Computed values

According to r²SCAN+rVV10, In$_2$Pb$_2$S$_3$Po$_2$ [P-3m1, trigonal] (remark: doubtful: the gap is so narrow that the bands may be crossed or inverted) has a calculated minimum direct energy gap of 0.085 eV.

At the TM level, Pt$_4$Fe$_2$MoCu [P4/mmm, tetragonal] (+0.75% biaxial strain parallel to (001)) shows a density of electronic states g(E) within roughly 0.2 eV on either side of the Fermi level of 0.602 states/eV per atom, a near-E$_F$ spin polarization of -16.11 % and a highest spin magnetic moment among all atomic sites of 3.001 Bohr magnetons.

At the DFT-PBEsol level, KNbO$_3$ (potassium metaniobate) [Pm-3m, cubic] (uniaxial [001] strain of +1%) (remark: doubtful: two programs disagree under PBEsol) shows a 193 nm extinction coefficient of 0.578.

According to DFT-r2SCAN, Li3PO4 [Pnma] (+3% biaxial strain in the (010) plane) has a frequency of the lowest Γ-point optical mode (negative values denote imaginary frequencies) of 86.31 cm^-1.

At the DFT-PBEsol level, Sr$_2$GeO$_4$ (strontium orthogermanate) [Ama2, orthorhombic] shows a harmonic average of the effective mass of holes over crystal directions of 0.999 m0.

At the DFT-PBEsol level, Cu$_2$Ni$_5$Ru [P-6m2, hexagonal] (under 10 GPa pressure) shows a net magnetization of 0.37 μ_B/atom.

At the DFT-r2SCAN level, Ti$_2$Zr$_2$C$_3$ [C2/m, monoclinic] (applied [001]–[010] shear of +3%) shows a calculated VBM–CBM gap of 0.00 eV.

At the CHGNet 0.3.0 (machine-learned potential) level, hexagonal C40 titanium disilicide (under 3 GPa pressure) shows an average volume per atom of 13.9 A^3/atom. Experimentally, TiSi2 (Fddd) at ambient pressure has a volume of 14.14 Å³/atom (diffraction).

According to DFT-r2SCAN, In2Ga3P4Sb [R3m] has a ΔE$_f$ of -0.34 eV per atom.

According to DFT (LDA), Ge2SeTe [P21/m] has a calculated minimum direct energy gap of 0.265 eV.

According to DFT-PBEsol, Ta$_2$CaKO$_6$ [Fm-3m, cubic] has a bulk modulus B of 205 GPa.

At the DFT-HSE06 level, Al2GeS [I-42d] (at 2 GPa) shows a calculated VBM–CBM gap of 1.73 eV.